First-principles data

At the DFT (r2SCAN) level, a NaAlGe(100) slab in P4/nmm (12.4 Å thick layer) shows an ionization energy of 3.36 eV.
At the RPBE+D3 level, the (0001) surface of alpha-quartz SiO2 in P3221 (5.5 Å film) shows an electron affinity (EA) of 4.62 eV. In experiments on SiO2 (amorphous), the electron affinity is 0.9 eV (300 K, approximate).
According to DFT (PBEsol), P substituting for Si (site 7 of 13) in Ge3Si13 in Cm (7.69% P) has a unit cell dimension a of 25.14 angstrom, a lattice parameter b of 3.883 angstrom, a cell parameter along the c axis of 6.685 angstrom, a ⟨d⟩ from the doped site to its 4 NNs of 2.334 angstrom and a per-atom volume change ΔV/V0 of -1.407 %.
At the DFT (PBEsol) level, an ordered Ta0.25Nb0.75O2(010) slab in Cmmm (10.4 Å thick layer) shows a surface energy of 1.08 J/m².
According to rVV10, a 2D sheet of WSeTe in P-3m1 (2-layer-thick film) has an ionization energy of 4.28 eV.
At the DFT (PBEsol) level, ferroelectric LiNbO3 in R3c shows a unit cell dimension a of 5.133 angstrom, a cell parameter along the c axis of 13.81 angstrom, a crystal density of 4.674 g/cc, an average distance from each atom to its closest neighbor of 1.917 angstrom and an average bond length from Li to its 6 closest atoms of 2.144 angstrom. Measurements on LiNbO3 (R3c) find a = 5.15 Å (trigonal, 298 K) and a density of 4.64 g/cm³ (298 K).
At the DFT (PBE) level, a neutral Ta self-interstitial in TaAl in P4/mmm (32-atom supercell) shows a greatest distance moved by any host atom of 2.162 angstrom.
At the DFT (PBE) level, MoPt2-type VPt2 (remark: doubtful: it includes the strain energy of another functional's geometry) shows a ΔHf of -0.54 eV atom⁻¹. Measurements on it find a formation enthalpy of -111.6 kJ/mol (direct synthesis calorimetry at 1473 K).
At the hybrid DFT (HSE06) level, Cs2SnI6 double perovskite shows a theoretical max. energy gap near EF of 2.449 eV and a theoretical E_gap (HOMO-LUMO) of 1.012 eV.
At the DFT (r2SCAN) level, C substituting for N (site 4 of 4) in AlGa3N4 in P3m1 (1 in 16) shows a substitutional energy of 3.60 eV.
According to DFT (PBEsol), LiAg2Br3 in Cmmm (remark: without LO-TO splitting) has a highest phonon wavenumber at q = 0 (without LO–TO splitting) of 199 cm^-1.
According to rev-vdW-DF2, a 2D sheet of WS2 in P63/mmc (4-layer-thick film) has an electron effective mass of 0.55 m_0.
At the DFT (PBE) level, Ti3Co3Si2Ge in P-6 shows a ΔHf of -0.73 eV atom⁻¹.
At the DFT (r2SCAN) level, a substitutional Se impurity at the Bi site in CaCdBiF in P4/nmm (1 out of 8) shows a substitutional energy of -1.25 eV.
At the rSCAN level, a sheet of Ge2PBr in Pmn21 (1 layer) shows an electron affinity (EA) of 4.32 eV.
According to PBE0@PBE, a 2D sheet of ordered In0.5Ga0.5S in R3m (thickness 1 layer) (remark: doubtful) has an ionization energy of 7.09 eV.
According to MS2, a neutral S-on-Se antisite (site 1 of 3) in ordered MoS0.5Se1.5 in P3m1 (supercell size: 24 atoms, reference: pure elements) (remark: doubtful: it includes the strain energy of another functional's geometry) has a defect formation enthalpy ΔHf of -0.35 eV.
At the DFT (PBEsol) level, a neutral Cs vacancy in CsKF2 in P4/mmm (32-atom cell, from the pure elements) shows a defect formation enthalpy ΔHf of 5.35 eV.
At the HSE06@PBE level, the (10-10) surface of wurtzite GaP in P63mc (6.7 Å film) shows an electron affinity (EA) of 3.50 eV. As measured, GaP (F-43m) has an electron affinity of 3.8 eV.
According to DFT (PBEsol), a TiMo(010) slab in Cmmm (9.2 Å thick layer) has a vacuum work function of 4.75 eV.
At the DFT (PBEsol) level, SnSi2C3 in P3m1 shows a cell volume per atom of 12.1 Å^3/atom.
According to LAK, Cu substituting for Ni in MnFe3Ni2 in P4/mmm (25% Cu) has an average DOS within approximately ±0.4 eV of the Fermi level of 0.421 states/eV per atom, a spin polarisation near the Fermi level of -30.28 %, a total spin moment ms of the cell of 25.15 μB and a largest local magnetic moment (spin contribution) of 3.154 μB.
According to DFT-LDA, a neutral Si interstitial in SiGe in Cm (36-atom cell) has a theoretical max. energy gap near EF of 0.309 eV and a theoretical E_gap (HOMO-LUMO) of 0.000 eV. Measurements on Si0.5Ge0.5 (alloy, amorphous) find an optical gap of 1.43 eV (film, hydrogenated a-Si,Ge:H, about 50 at.% Ge, magnetron sputtered, Tauc plot).
According to SevenNet-0 (machine-learned potential), NbWSi4 in Cmmm has a B0 of 207 GPa.